When Cd2 Mg2 O7 Zn3 (#160) is calculated with BLYP+D3, the calculated lowest direct band-gap energy E_dir is 0.230 eV.
As measured, unstrained Mo1 P1 (P-6m2) has a volume of 14.35 Å³/atom (diffraction). We ran PBE on Mo1 P1 (#187) (-1% biaxial strain in the (0001) plane) and found that its average volume per atom is 14.4 Å³/atom.
Measurements on Al0.5Ga0.5N (alloy, P63mc) find an electronic permittivity of 4.4 (film, in the basal plane, infrared ellipsometry). When Al1 Ga1 N2 (#156) (+2% uniaxial strain along [0001]) is calculated with PBEsol, the lowest q = 0 optical phonon frequency ν_opt (minus sign if imaginary) is 114.8 1/cm, the average ε_∞ is 5.193, the orientationally averaged refractive index in the long-wavelength limit is 2.279 and the optical anisotropy Δn (n_e − n_o) is 0.057.
We ran r2SCAN+D3(BJ) on C4 Ge3 Si1 (#215) (+2% uniaxial strain along [001], other dimensions held) and found that its harmonic mean of the directional hole effective masses is 0.438 m_0, its ΔE vs. the undeformed cell is 4.993 meV atom⁻¹ and its tension-positive uniaxial stress is 7.109 GPa.
Measurements on NbN (hexagonal epsilon-NbN, P63/mmc) find a bulk modulus of 373.3 GPa (ceramic, 300 K, ultrasonic interferometry). We ran PET-MAD-S 1.6 (machine-learned potential) on delta′-NbN (P63/mmc) and found that its bulk modulus is 238 GPa.
We ran SCAN on W2Sn2S3Se5 (P3m1) (remark: doubtful: it includes the strain energy of another functional's geometry) and found that its formation energy from the elements is -0.23 eV/atom.
When Al1 In1 Sb2 (#156) (-1% biaxial strain in the (0001) plane) is calculated with PBEsol (remark: without LO-TO splitting), the highest phonon wavenumber at q = 0 (without LO–TO splitting) is 308 1/cm.
We ran MACE-MPA-0 (machine-learned potential) on C1 Hg1 O1 Ti1 (#156) (on the lattice of HgZrCO) (remark: without LO-TO splitting) and found that its highest phonon wavenumber at q = 0 (without LO–TO splitting) is 642 1/cm.
We ran PW91 on As1 I1 Mg2 (#156) and found that its effective mass of electrons is 0.12 m_0.
When Mn5FeSi2 (Amm2) is calculated with r2SCAN, the density of states within about 0.2 eV of the Fermi energy is 0.659 states/eV per atom, the spin polarization near E_F is -34.78 % and the largest local spin magnetic moment μ_spin is 3.135 Bohr magnetons.
We ran PBEsol on Fe3 Zn1 (#221) (on the lattice of Fe3Ag) (remark: doubtful) and found that its net spin moment is 1.89 μB/atom.
When μ-Nb7Co6 (-1% biaxial strain in the (0001) plane) is calculated with PBEsol, the a-axis lattice constant is 4.866 angstrom, the lattice parameter c is 25.97 angstrom, the ρ_calc is 9.391 g/cm^3, the average nearest-neighbor distance ⟨d_NN⟩ is 2.512 angstrom, the minimum distance from Nb to its nearest neighbors is 2.493 angstrom and the largest Nb–ligand distance in the first coordination shell is 3.100 angstrom.
We ran MACE-MPA-0 (machine-learned potential) on Pd5 Pt3 Si4 (#156) and found that its bulk modulus is 151 GPa.
We ran PBE on Cd3 Mg1 O4 (#215) and found that its formation energy from the elements is -1.38 eV/atom.
When Al3 In1 O6 (#8) (+1% biaxial strain in the (001) plane) is calculated with PW91, the harmonic mean of the directional hole effective masses is 3.506 m_0.
When VIrSi (P-62m) is calculated with PET-OMat-S (machine-learned potential), the bulk modulus is 200 GPa.